DFT results

## intermetallic MnRu₂PtNi₄ (P4/mmm, tetragonal), in the MnCo₂PtNi₄ lattice
PBEsol+SOC results
density of states N(E) averaged over approximately EF ± 0.2 eV: 1.355 states/eV per atom
maximum spin magnetic moment on a single atom: 2.145 μB
maximum on-site orbital magnetic moment (absolute value): 0.034 μB

## TaNiP (Pnma)
BEEF-vdW results
calculated energy gap: 0.0 eV

## Ga5P4Sb (R3m)
DFT (r2SCAN) results
theoretical density: 4.523 g/cc
average nearest-neighbor distance: 2.380 Å
lattice parameter a: 3.947 Å
unit-cell edge length c: 48.51 Å
⟨dNN⟩ (Ga site, 4-fold coordination): 2.422 Å

## MgNi2Ga (Pm-3m)
hybrid DFT (HSE06) results
density of states N(E) averaged over approximately EF ± 0.4 eV: 0.407 states/eV per atom

## Si₃C₂Ge (C222, orthorhombic)
DFT (r2SCAN) results
lattice parameter a: 4.735 Å
b-axis length: 14.16 Å
unit-cell edge length c: 4.773 Å
theoretical density: 3.756 g/cc
average nearest-neighbor distance: 2.005 Å
minimum first-shell coordination distance d_min of Ge: 2.247 Å

## NaCaLaBr6 (P3)
hybrid DFT (HSE06) results
atomic volume: 28 Å3/atom

## intermetallic Mn₂Pt₃Ni₃ (Cm, monoclinic)
hybrid DFT (HSE06) results
remark: not the ground state
net spin moment: 1.4 μ_B/atom

## Mg2HfZrRh2Ga2 (P-4m2), P-4m2 order with 33% unlike pairs
WC results
remark: doubtful: it includes the strain energy of another functional's geometry
ΔE relative to the P4̄m2 ordered structure (100% unlike pairs): 30.91 meV/atom

## Sc₂AsSb (R3̄m, rhombohedral)
DFT (PBEsol) results
longitudinal sound speed in the polycrystalline material: 5.103 km s⁻¹
vt (polycrystal): 2.860 km s⁻¹
elastic-constant Debye temperature TD: 337.8 K

## Cu₂CaGeTe₄ (I4̄2m, tetragonal)
r²SCAN-L results
remark: doubtful: it includes the strain energy of another functional's geometry
formation energy: -0.4 eV/atom

## USSe (Pnma, orthorhombic)
DFT (PBEsol) results
net spin moment: 0.7 μ_B/atom
observed: saturation moment per atom 0.3633 μB (2 K, SQUID magnetometry)

## Ba4SnBr10 (I4/m)
DFT (LDA) results
remark: doubtful: it includes the strain energy of another functional's geometry
formation energy: -2.2 eV/atom

## intermetallic Co₃Ga (I4/mmm, tetragonal), in the Rh₃Ga lattice
DFT (LDA) results
density of states N(E) averaged over approximately EF ± 0.2 eV: 1.866 states/eV per atom
mean Fermi velocity ⟨vF⟩: 1.690 10⁵ m/s
spin polarization around the Fermi energy: -79.47 %
maximum spin magnetic moment on a single atom: 1.605 μB

## intermetallic MnFe (P4/mmm, tetragonal)
DFT (PBEsol) results
remark: doubtful
theoretical density: 9.115 g/cc
average nearest-neighbor distance: 2.424 Å
lattice parameter a: 2.424 Å
unit-cell edge length c: 3.434 Å
minimum Fe–neighbor distance d_min: 2.424 Å

## scandium lead tantalum oxide (ScPb₂TaO₆) (P4/mmm, tetragonal)
DFT (PBEsol) results
atomic volume: 13 Å3/atom

## Mg₂SOCl₂ (C2, monoclinic)
HSE12s results
calculated energy gap: 3.2 eV

## Xe (Fm3̄m, cubic)
DFT (LDA) results
incompressibility: 7 GPa
observed: Xe (solid, Fm-3m): bulk modulus 3.6 GPa (low-temperature solid)

## NbW2MoSe8 (P3m1)
rVV10 results
atomic volume: 22 Å3/atom

## intermetallic Co₄Ni (Immm, orthorhombic), (100) plane strained biaxially by +1.6%
BEEF-vdW results
atomic volume: 11 Å3/atom

## titanium vanadium germanide (TiVGe₄) (F222, orthorhombic)
DFT (r2SCAN) results
density of states N(E) averaged over approximately EF ± 0.2 eV: 0.424 states/eV per atom

## Hg₂Tl₄SeS (P2/m, monoclinic)
SG4 results
Voigt–Reuss–Hill shear modulus: 9.28 GPa
Hill Young's modulus EH: 24.09 GPa
Hill-averaged Poisson ratio: 0.298
longitudinal sound speed in the polycrystalline material: 1.813 km s⁻¹
vt (polycrystal): 0.973 km s⁻¹
elastic-constant Debye temperature TD: 106.3 K

## C₁₄H₁₀Cl₄FeO₂S₇ (P1̄, triclinic), under 4 GPa
HISS results
maximum spin magnetic moment on a single atom: 4.057 μB

## ZnGeN₂ (R3̄m, rhombohedral)
DFT (r2SCAN) results
atomic volume: 13 Å3/atom
observed: ZnGeN2 (Pna21): volume 11.40 Å³/atom (diffraction)

## Cd3Zn2Se3Te2 (Cm), -1.5% uniaxial strain along [100]
evGW0@r²SCAN results
calculated energy gap: 1.6 eV

## intermetallic BaAu₃Ga (I4mm, tetragonal)
WC results
atomic volume: 23 Å3/atom

## Cd2Sn2SiO8 (C2/m)
DFT (r2SCAN) results
formation energy: -1.7 eV/atom

## intermetallic Cr₃Sn (Pm3̄n, cubic)
DFT (LDA) results
density of states N(E) averaged over approximately EF ± 0.2 eV: 0.899 states/eV per atom
Voigt–Reuss–Hill shear modulus: 91.91 GPa
Hill Young's modulus EH: 243.6 GPa
C11: 354.1 GPa
C12: 171.4 GPa
C44: 92.31 GPa

## Mo₃VSe₄Te₄ (Pm, monoclinic), uniaxial strain ε = -3% along [010]
PBEsol+DMFT results
long-time d-shell moment in the paramagnet (maximum over sites): 0.482 μB
largest equal-time local magnetic moment of any d shell: 1.917 μB
effective mass enhancement: 1.311

## TaW₃S₄Se₄ (Imm2, orthorhombic)
rVV10 results
remark: without LO-TO splitting
highest phonon wavenumber at q = 0 (without LO–TO splitting): 380 cm-1

## tin zinc selenide (SnZnSe₂), freestanding sheet, in-plane strain: +3.6%, biaxial
DFT (r2SCAN) results
remark: doubtful
IP: 5.7 eV

## AgZnTe2 (I-42d)
DFT (PBEsol) results
atomic volume: 29 Å3/atom

## iron cobalt nitride (FeCo₃N) (Pm3̄m, cubic), uniaxial strain ε = +1.2% along [110]
DFT (PBEsol) results
atomic volume: 10 Å3/atom